| compound | space group | case | method | remark | result | lab value |
|---|---|---|---|---|---|---|
| H4MnO2Br2 | C2/m | +2% uniaxial strain along [010] | PBEsol | not the ground state; doubtful | me* 1.96 m_0 | - |
| NaPF4 | Cmcm | - | PBEsol | - | cell volume per atom 15.5 Å³ per atom | - |
| NaBiTi2O6 | P4mm | - | r2SCAN | - | D_calc 5.623 g/cm3; average distance from each atom to its closest neighbor 1.953 angstrom; lattice parameter along the a axis 5.389 angstrom; minimum Bi–neighbor distance d_min 2.280 angstrom | Na0.5Bi0.5TiO3 (alloy, rhombohedral perovskite, R3c): density 6.01 g/cm³ (ceramic, X-ray density, powder XRD Rietveld) |
| beta-Si3N4 | - | P63/m before relaxation | LDA | - | average high-frequency dielectric constant 4.309 | electronic permittivity 4 |
| YH2Cl | P6/mmm | - | PET-OMAD-S (machine-learned potential) | - | elastic stiffness coefficient c44 4.10 GPa; Poisson's ratio from the Hill-averaged bulk and shear moduli 0.313 | - |
| HfSiC2 | P6_3mc | (10-10) biaxial strain, ε = +1.5% | HSE06@PBE | - | calculated min. direct gap 1.718 eV | - |
| chalcopyrite AgAlSe2 | I-42d | - | r2SCAN | without LO-TO splitting | maximum zone-center phonon frequency (no LO-TO splitting) 360 cm⁻¹ | - |
| GaAlPSb | Pmm2 | - | PBEsol | - | D_calc 4.255 g/cm3; average distance from each atom to its closest neighbor 2.463 angstrom; lattice parameter along the a axis 4.090 angstrom; length of lattice vector b 4.095 angstrom; c lattice constant 5.812 angstrom; P-site bond length averaged over the 4 nearest neighbours 2.420 angstrom | - |